Calculated properties

Formula; Space group; measured; Functional; Calculated minimum direct energy gap [eV]
BeZnSi2O6; R-3, no. 148; -; HSE06; 6.18
layered perovskite lanthanum dititanate; P21, no. 4; optical gap = 4.0 eV; r2SCAN; 3.33
potassium cyanamide (K2CN2); C2/m, no. 12; -; HSE06; 4.74
CdLi4P2; R-3m, no. 166; -; HSE06; 2.13
GeSF2; Cmc21; -; HSE06; 4.82
PtWO4; Cmmm; -; HSE06; 0.74
Sb2S3; P21/m; Sb2S3 (Pnma): smallest direct gap = 1.72 eV (single crystal, direct, optical absorption); HSE06; 1.59
magnesium telluride (MgTe); P63/mmc, no. 194; MgTe (F-43m): band gap = 3.6 eV; HSE06; 1.33